Calculated properties

crystal; space group; system; measured; functional; remark; result
layered alpha-lithium aluminum oxide; -; -; -; rigid-ion Morse (force field); without LO-TO splitting; ω_max(Γ) 849 cm⁻¹
BeO; F-43m; -; BeO (P63mc): formation enthalpy -608 kJ/mol, or -3.15 eV/atom (298 K); PBE+D3(BJ); -; formation enthalpy -2.79 eV atom⁻¹
trigonal magnesium bismuthide (Mg3Bi2); P-3m1, trigonal; fixed Mg3Sb2 cell; unstrained Mg3Bi2 (P-3m1): longitudinal speed of sound 3.12 km/s (polycrystal, resonant ultrasound spectroscopy), transverse speed of sound 1.52 km/s, Debye temperature 175 K (single crystal, calorimetric, T^3 term of low-temperature heat capacity); PBEsol; -; "elastic stiffness c44 21.19 GPa; polycrystalline Poisson's ratio ν (Hill average) 0.328; longitudinal acoustic velocity (polycrystalline average) 3.558 km s⁻¹; shear sound speed (polycrystalline) 1.801 km s⁻¹; θD from the mean sound velocity 203.4 K"
tetragonal CaNi2Si2; I4/mmm, tetragonal; -; -; PBEsol; -; volume per atom 14.9 Å³/atom
CsCl-type LiHg; Pm-3m; -; volume 17.76 Å³/atom (diffraction); PBE; -; volume per atom 18.7 Å³/atom
CaCu5-type SrCu5; P6/mmm; -; -; PBEsol; -; incompressibility 94 GPa
PtS; P42/mmc; +3% uniaxial strain along [001]; unstrained PtS (cooperite, P42/mmc): a = 3.47, c = 6.11 Å (298 K, X-ray diffraction), density 10.254 g/cm³ (X-ray); r2SCAN; -; "lattice constant a 3.448 angstrom; c lattice constant 6.295 angstrom; ρ 10.08 g/cm³; average distance from each atom to its closest neighbor 2.334 angstrom; min. S–1NN distance 2.334 angstrom; longest S–neighbour distance in the first coordination sphere 2.334 angstrom"
trigonal AlBNP; P3m1, trigonal; -; -; PBEsol; without LO-TO splitting; ω_max(Γ) 856 cm⁻¹
tetragonal KLiTe; P4/nmm, tetragonal; -; -; PBE0@PBE; -; calculated band gap 4.03 eV
hexagonal lithium phosphide; P63/mmc, hexagonal; -; -; PBE; -; me* 0.30 m0
loellingite iron diarsenide; -; -; band gap 0.2 eV (marcasite); GW (G0W0 from PBEsol); -; calculated band gap 0.44 eV
TiMoAlC; P63mc; -; -; PBEsol; -; ρ(300 K) 24.0 μΩ-cm
zinc-blende gallium phosphide; F-43m, cubic; -1.6% (001) biaxial strain; unstrained GaP (zincblende, F-43m): electron mass 0.35 m_e (X minimum); PBE; -; me* 0.31 m0
Al3P2N; Imm2; -; -; TPSS; -; volume per atom 16.6 Å³/atom
trigonal In2NP; P3m1, trigonal; -; -; PBEsol; -; formation enthalpy 0.06 eV atom⁻¹
MnP-type platinum silicide; -; -; volume 14.95 Å³/atom (diffraction); LDA; -; volume per atom 14.7 Å³/atom